Simulation summary

crystal	symmetry	system	experiment	theory	remark	result
As2Te2S	R-3m	-	-	a fit to the RPA's screening (on r2SCAN's bands)	-	screening parameter μ 1.22 Å⁻¹
BaLa2MgO5	I4/mcm	-	-	DFT (r2SCAN)	-	crystallographic density D_x 6.21 g/cm^3; energy above the lowest-energy combination of other phases 28 meV atom⁻¹; atomisation energy per atom 6.17 eV atom⁻¹
Ga2AlAsSe3	Cm	-	-	r2SCAN+rVV10	-	B_0 47 GPa
D023 MnPd3	I4/mmm	(116)-oriented surface	-	DFT (r2SCAN)	-	work function 4.65 eV
Zr2InC MAX phase	-	-	-	DFT (r2SCAN)	-	cell volume per atom 18.4 Å³/atom
LiSrN	Pnma	-	-	DFT (r2SCAN)	-	cell volume per atom 16.6 Å³/atom
Mn2V3O8	P6_3mc	(10-12)-oriented surface	-	DFT (r2SCAN)	-	surface energy σ 0.92 J/m2
NaAg7Al8O16	P-6m2	-	-	hybrid DFT (HSE06)	-	cell volume per atom 11.0 Å³/atom
ZrNbSb	Pnma	(101)-oriented surface	-	DFT (r2SCAN)	-	work function 3.72 eV
V64Si31C32Sb	P-6m2	-	-	DFT-PBEsol	-	crystallographic density D_x 5.43 g/cm^3; energy above the lowest-energy combination of other phases 25 meV atom⁻¹; Fermi-level density of states 0.64 per eV per atom
LiCuMnO4	Imma	(110) surface	-	RPBE	on (110), N next to Mn, H to Mn and O	RPBE activation energy for NH3 dissociation from the gas phase 0.08 eV; DFT-RPBE NH3 dissociation barrier relative to the adsorbed molecule 0.70 eV; NH3 dissociation TS energy (RPBE) 0.079 eV
D022-scandium trialuminide	-	(112)-oriented surface	-	r2SCAN+rVV10	-	work function 3.76 eV
YTiNi	P4/nmm	-	-	revTPSS	-	net magnetization 0.00 μ_B/atom
BaCd2O3	Pmmn	neutral vacancy on the O sublattice, O-rich	-	DFT (r2SCAN)	-	formation energy E_f 3.26 eV
Li	Im-3m	(111) surface	Li (Im-3m): work function = 2.9 eV	DFT (r2SCAN)	-	work function 2.78 eV
CaZnF4	I4_1/a	-	-	r2SCAN+rVV10	with a line 91% as strong at 292 cm⁻¹	strongest IR peak position 422 cm⁻¹
antifluorite dilithium selenide	-	-	-	hybrid DFT (HSE06)	-	calculated direct band gap 4.44 eV
LaGaSe2	Pm	-	-	hybrid DFT (HSE06)	-	calculated direct band gap 1.72 eV; calculated E_g^SOC 0.94 eV
LaAg3Sn2	P6/mmm	-	-	r2SCAN+rVV10	-	rigidity modulus 27 GPa; modulus of elasticity in tension 72 GPa
Mg4Al3	P6/mmm	(0001)-oriented surface	-	DFT (r2SCAN)	on the first side of (0001), next to Al and Mg	DFT-r2SCAN reaction barrier for H2 dissociation starting from the free molecule and clean surface 0.799 eV; E_FS(H2 dissociation, adjacent fragments, r²SCAN) -0.09 eV; E_TS(H2 dissociation, r²SCAN) 0.80 eV
ZrOsSi	P-62m	(11-21)-oriented surface	-	DFT (r2SCAN)	-	surface energy σ 2.13 J/m2
Hf3BN2	Immm	neutral vacancy on the N sublattice	-	DFT (r2SCAN)	-	total magnetic moment change ΔM upon vacancy formation 0.00 μ_B
TiNi3Al2	P-3m1	-	-	DFT-PBEsol	-	B_0 178 GPa
Y16Ru15SbO48	P-1	-	-	DFT (r2SCAN)	-	rigidity modulus 67 GPa; modulus of elasticity in tension 181 GPa